First-principles data

vdW-DF2 predicts that SnV2S5Te (P3m1) has a volume of 23.0 Å³/atom.
DFT (PBEsol) predicts that LiYPo2 (R-3m) has a volume of 29.5 Å³/atom.
r2SCAN+D3(BJ) gives trigonal ZrN$_{2}$O$_{6}$F$_{2}$ (P$\bar{3}$m1, trigonal) a volume of 11.7 Å³/atom.
HSE06 hybrid DFT predicts that 10H-SiC (P3m1, trigonal) has a volume of 10.3 Å³/atom. Experiment gives it a volume of 10.34 Å³/atom (diffraction).